crystal & symmetry & case & functional & calculated VBM–CBM gap [eV] & experimental value \\
\hline
Ga$_2$AlN$_3$ & Pm, no. 6 & - & revPBE+D3(BJ) & 2.44 & Ga2AlN3 (alloy, P63mc): band gap 4.09 eV (film, photoluminescence peak) \\
Ag2GeS3 & Cmc21 & - & DFT-PBE & 0.37 & band gap 1.98 eV (optical absorption edge) \\
SiGe & R-3m & (10-10) surface, 4.6 Å film, hydrogen-capped & HSE06@PBE & 2.78 & Si0.5Ge0.5 (alloy, amorphous): optical gap 1.45 eV (film, hydrogenated a-Si,Ge:H, about 50 at.% Ge, glow discharge, Tauc plot) \\
CuAgIn$_2$S$_4$ & Ama2, no. 40 & - & DFT-PBEsol & 0.00 & - \\
Li$_2$AgSb & Cmcm, no. 63 & - & HSE06@PBE & 0.58 & - \\
Ga$_2$InP$_2$As(010) & Imm2, no. 44 & thickness t = 6.0 Å & DFT-PBE & 0.00 & - \\
L12 FePd3 & Pm-3m & - & DFT-PBE & 0.00 & band gap 0 eV (a metal, no gap) \\
GaAlNP & P3m1 & (11-20) surface, 3.5 Å film & DFT-PBEsol & 2.48 & - \\